Simulation summary

When Ta2W2Mo3P7 in P3m1 is calculated with HISS, the density of states within about 0.4 eV of the Fermi level is 0.255 states/eV per atom. We ran DFT-PBEsol on SnSeTe in Pnma and found that its volume is 31 Å³/atom. When Ag2SnSi3As6 in P1 is calculated with DFT-PBEsol, the formation energy is 0.0 eV/atom. When a (010)-oriented surface of CsAsH in C2/m (film thickness 8.5 Å) is calculated with HSEsol, the calculated band gap is 0.6 eV. We ran DFT (r2SCAN) on SrH4N2 in I41/amd and found that its volume is 12 Å³/atom. Experimentally, SrH4N2 (I41/amd) has a volume of 11.58 Å³/atom (diffraction). When the (001) surface of ZrInSn in Cmcm (8.3 Å film) is calculated with DFT (r2SCAN), the density of states within about 0.2 eV of the Fermi level is 0.678 states/eV per atom. When the (10-10) surface of Ti3TaSn2 in P-3m1 (4.0 Å film) is calculated with r2SCAN+SOC, the density of states within about 0.2 eV of the Fermi level is 1.576 states/eV per atom. We ran DFT (r2SCAN) on Ra2LuSbO6 in Fm-3m and found that its formation energy is -2.9 eV/atom. When Ta6WC7 in C2/m is calculated with DFT-PBEsol, the lowest optical phonon at the zone centre (negative if imaginary) is 104.3 cm⁻¹. We ran DFT (r2SCAN) on Ti3Au2In in P4/mmm and found that its density of states within about 0.4 eV of the Fermi level is 0.735 states/eV per atom, its spin polarisation near the Fermi level is 17.74 % and its largest spin moment on one atom is 0.842 μB. When a neutral antimony antisite on the strontium site in Sr2PdPt3Sb4 in P-4m2 (pure-element reservoirs, 30-atom supercell) is calculated with DFT (LDA) (remark: doubtful: it includes the strain energy of another functional's geometry), the formation energy is 3.1 eV. When the (10-10) surface of Hf3Au2CuAl3 in P-62m (17.5 Å film) is calculated with hybrid DFT (HSE06) (remark: doubtful: it includes the strain energy of another functional's geometry), the surface energy is 2.0 J/m2. We ran HSEsol+SOC on a (001)-oriented surface of PdHg in P213 (film thickness 10.4 Å) and found that its work function is 4.7 eV. When a neutral native selenium interstitial in ordered Hf0.2Zr0.8Se2 in C2/m (simulation box of 30 atoms) is calculated with r2SCAN+D3(BJ)-ATM, the calculated widest gap near the Fermi level is 0.814 eV and the calculated gap between filled and empty levels is 0.814 eV. We ran HISS on a (001)-oriented surface of Bi2SO6 in C2/c (film thickness 11.7 Å) and found that its electron affinity is 2.1 eV. We ran SevenNet-0+D3(BJ) (machine-learned potential) on Mg4Zn3O7 in I4/mmm and found that its formation energy is -2.2 eV/atom. We ran DFT (r2SCAN) on LaCoGe3 in I4mm and found that its volume is 19 Å³/atom. Experimentally, LaCoGe3 (I4mm) has a volume of 18.67 Å³/atom (diffraction). We ran HSE03 on a (10-10)-oriented surface of LaScNi2Sn2 in P-3m1 (film thickness 7.6 Å) and found that its work function is 4.6 eV. When oxygen replacing nitrogen (site 4 of 5) in ordered Ta0.2Nb0.8N in Cm (20% O doping) is calculated with DFT (r2SCAN), the density of states within about 0.4 eV of the Fermi level is 0.312 states/eV per atom. When a (100)-oriented surface of Ti3Ru4Al in I4/mmm (film thickness 4.3 Å) is calculated with hybrid DFT (HSE06), the density of states within about 0.2 eV of the Fermi level is 0.627 states/eV per atom. When the (10-10) surface of HfAuAl in P-62m (11.7 Å film) is calculated with DFT-PBEsol, the surface energy is 2.1 J/m2. When the (100) surface of Rh3Ga in I4/mmm (5.7 Å film) is calculated with PET-MAD-S 1.6 (machine-learned potential), the surface energy is 2.2 J/m2. We ran PET-OMat-S (machine-learned potential) on cadmium replacing indium (next to 3 Cu, 3 In and 8 Ni) in Ni5Cu3In4 in P3m1 (1/12 substitution) and found that its substitution energy is 0.3 eV. We ran DFT (r2SCAN) on a neutral vacancy on the oxygen sublattice (site 3 of 3) in BaCoS2O8 in C2/m (pure-element reservoirs, 36-atom supercell) and found that its formation energy is 3.2 eV.